W<sub>6</sub>P<sub>5</sub>N (P-62m) was studied in vdW-DF2, where its computed bandgap energy equals 0.0 eV.
The (11-20) surface of Rb<sub>5</sub>AgAs<sub>2</sub> (R-3m) (d<sub>slab</sub> = 8.9 Å) was studied in HSE06, where its computed bandgap energy equals 0.3 eV.
Within HSE12s, the (100) surface of MnAg<sub>3</sub>S<sub>4</sub> (I-42m) (d<sub>slab</sub> = 5.6 Å) is found to have a computed bandgap energy of 0.4 eV.
Within r2SCAN, the (001) surface of HfCoSi<sub>2</sub> (Cmcm) (d<sub>slab</sub> = 7.8 Å) is found to have a computed bandgap energy of 0.0 eV.
Within HSE06, the (101) surface of Sc<sub>3</sub>Ru<sub>2</sub>Co (P4/mmm) (d<sub>slab</sub> = 11.9 Å) is found to have a computed bandgap energy of 0.0 eV.
The (100) surface of copper(II) hexafluorozirconate (C2/m) (d<sub>slab</sub> = 8.6 Å) was studied in r2SCAN, where its computed bandgap energy equals 0.3 eV.
Within B3LYP, Bi4Te4SO (P2/m) is found to have a computed bandgap energy of 1.0 eV.
The (110) surface of TiHfNbC<sub>3</sub> (I4mm) (d<sub>slab</sub> = 4.5 Å) was studied in PBEsol, where its computed bandgap energy equals 0.0 eV.
The (100) surface of CaRuRhC<sub>2</sub> (I-4m2) (d<sub>slab</sub> = 7.4 Å) was studied in r2SCAN, where its computed bandgap energy equals 0.0 eV.
IrPd<sub>3</sub> (I4/mmm) was studied in MS-B86bl, where its computed bandgap energy equals 0.0 eV.
A thin (010)-oriented layer of Ba<sub>2</sub>PtAuAl<sub>4</sub> (~8 Å thick, indexed on the ordered crystal's axes, outermost Al replaced by Sn) was studied in PBEsol, where its computed bandgap energy equals 0.0 eV.
Ge<sub>2</sub>ZnO<sub>2</sub>Br<sub>2</sub> (P-1) was studied in r2SCAN, where its computed bandgap energy equals 2.6 eV.
Within N12-SX, YWB<sub>4</sub> (Pbam) (remark: doubtful: the k-points may have missed a band edge, or a crossing of bands) is found to have a computed bandgap energy of 0.5 eV.
Within PBEsol+DMFT, the (11-20) surface of V<sub>2</sub>NAs (P6<sub>3</sub>/mmc) (d<sub>slab</sub> = 4.6 Å) is found to have a computed bandgap energy of 0.0 eV.
The (101) surface of Cd<sub>2</sub>GeSe<sub>4</sub> (I-42m) (d<sub>slab</sub> = 15.7 Å) was studied in r²SCAN+rVV10, where its computed bandgap energy equals 1.8 eV.
The (010) surface of Cu<sub>2</sub>HgGeS<sub>3</sub>Se (Cm) (d<sub>slab</sub> = 7.8 Å) was studied in HSE06, where its computed bandgap energy equals 2.1 eV.
The (11-20) surface of Ag<sub>3</sub>Cu<sub>2</sub>Al<sub>3</sub> (P3m1) (d<sub>slab</sub> = 5.7 Å) was studied in LDA, where its computed bandgap energy equals 0.0 eV.
Within HSEsol, the (110) surface of scandium niobate (C2/c) (d<sub>slab</sub> = 9.0 Å) is found to have a computed bandgap energy of 4.6 eV. When bulk ScNbO4 (monoclinic wolframite-type, P2/c) is measured, the band gap is 4.8 eV (powder, UV-vis diffuse reflectance).
Within HSE06, In<sub>2</sub>Al<sub>2</sub>NP<sub>3</sub> (Cm) is found to have a computed bandgap energy of 0.0 eV.
BaPbI (R-3m) was studied in LDA, where its computed bandgap energy equals 0.0 eV.
Within HSE06, the (110) surface of Pd<sub>3</sub>ZnIn<sub>2</sub> (P4/mmm) (d<sub>slab</sub> = 11.2 Å) is found to have a computed bandgap energy of 0.0 eV.
Within HISS, the (010) surface of Ag<sub>2</sub>TeS<sub>2</sub>Se (Cmc2<sub>1</sub>) (d<sub>slab</sub> = 12.6 Å) is found to have a computed bandgap energy of 2.5 eV.
Within HSE06, the (101) surface of Mg<sub>4</sub>FeRh<sub>5</sub> (P4/mmm) (d<sub>slab</sub> = 6.0 Å) is found to have a computed bandgap energy of 0.0 eV.
Mg3HgSe3Te (Pm) was studied in HSE06, where its computed bandgap energy equals 1.8 eV.